Simulation summary

Within HSE, a (010)-oriented surface of orthorhombic AlBN2 in Pmc21 (5.0 Å film) is found to have a CBM depth below vacuum of 2.91 eV.

Within GGA-PBE, a (100)-oriented surface of tetragonal WO3 in P4/ncc (13.2 Å film) is found to have a CBM depth below vacuum of 7.59 eV. Experiment gives WO3 (P21/c) an electron affinity of 6.4 eV.

A sheet of 2H-WTe2 in P63/mmc (4 layers) was studied in r2SCAN+rVV10, where its CBM depth below vacuum equals 3.76 eV.

The (010) surface of Ge2N2O in Cmc21 (11.6 Å film) was studied in PBE0@PBE, where its CBM depth below vacuum equals 4.10 eV.

Within GGA-PBE, a (001)-oriented surface of α-cristobalite-like CO2 in P41212 (4.2 Å film) is found to have a CBM depth below vacuum of 3.81 eV.

Within GGA-PBEsol, a (10-10)-oriented surface of w-AlN (10.8 Å film) is found to have a CBM depth below vacuum of 3.04 eV. Measurements on AlN (wurtzite, P63mc) find an electron affinity of 1.9 eV (298 K).

Within HSE06@PBE, a (100)-oriented surface of orthorhombic ordered CdSe0.5S0.5 in Pmn21 (4.3 Å film) is found to have a CBM depth below vacuum of 3.63 eV.

A (10-10)-oriented surface of α-NaS (4.4 Å film) was studied in optB88-vdW, where its CBM depth below vacuum equals 2.32 eV.

A (001) film of AlTaO4 (about 10 Å thick, with Se for the outermost O) was studied in GGA-PBEsol, where its CBM depth below vacuum equals 4.89 eV.

A (100)-oriented surface of tetragonal ordered ZnS0.8Te0.2 in I-4m2 (7.8 Å film) was studied in HSE, where its CBM depth below vacuum equals 3.17 eV.

The (100) surface of Al3PAs2 in I-4m2 (4.0 Å film) was studied in revPBE, where its CBM depth below vacuum equals 3.56 eV.

Within vdW-DF-cx, a (11-20)-oriented surface of rhombohedral AuAlTe2 in R3m (4.5 Å film) is found to have a CBM depth below vacuum of 3.34 eV.

Within DFT-LDA, a sheet of ε-InSe in P-6m2 (1 layer) is found to have a CBM depth below vacuum of 4.72 eV. When InSe (layered, R3m) is measured, the electron affinity is 4.45 eV (few layers).

Within GGA-PBE, a (100)-oriented surface of TiO2-II in Pbcn (9.2 Å film) is found to have a CBM depth below vacuum of 5.39 eV. Experiment gives TiO2 (phase not stated) an electron affinity of 4.2 eV (approximate, solar cell photoanode).

Within HSE06@PBE, a (100)-oriented surface of tetragonal InGaTe5 in I-4 (7.9 Å film) is found to have a CBM depth below vacuum of 3.84 eV.

Within r2SCAN+D3(BJ), a sheet of monoclinic ordered SnS1.5Se0.5 in Cm (1 layer) (remark: doubtful) is found to have a CBM depth below vacuum of 5.29 eV.

Within rSCAN, a sheet of 2H-WSSe in P63mc (1 layer) (remark: doubtful) is found to have a CBM depth below vacuum of 3.37 eV.

Within r²SCAN, a (010)-oriented surface of orthorhombic PbSnS2 in Amm2 (4.1 Å film) is found to have a CBM depth below vacuum of 3.55 eV.

A sheet of trigonal HfSSe in P3m1 (5 layers) was studied in vdW-DF-cx (remark: doubtful), where its CBM depth below vacuum equals 4.98 eV.

A (110)-oriented surface of zinc-blende CdTe in F-43m (11.5 Å film) was studied in GGA-PBE, where its CBM depth below vacuum equals 3.67 eV. In experiments on CdTe (zinc blende, F-43m), the electron affinity is 4.3 eV.

A (010)-oriented surface of orthorhombic In3P2Sb in Imm2 (13.1 Å film) was studied in GGA-PBE, where its CBM depth below vacuum equals 4.21 eV.

Within r2SCAN+D4, a (110)-oriented surface of stishovite (SiO2) (11.9 Å film) is found to have a CBM depth below vacuum of 3.54 eV. Experiment gives SiO2 (phase not stated) an electron affinity of 0.9 eV.

Within PBE+D3(BJ), a sheet of monoclinic ordered Hf0.5Zr0.5S2 in C2/m (2 layers) is found to have a CBM depth below vacuum of 5.30 eV.

A (11-20)-oriented surface of trigonal ordered Cd0.5Hg0.5S in P3m1 (6.3 Å film) was studied in GGA-PBE, where its CBM depth below vacuum equals 4.32 eV.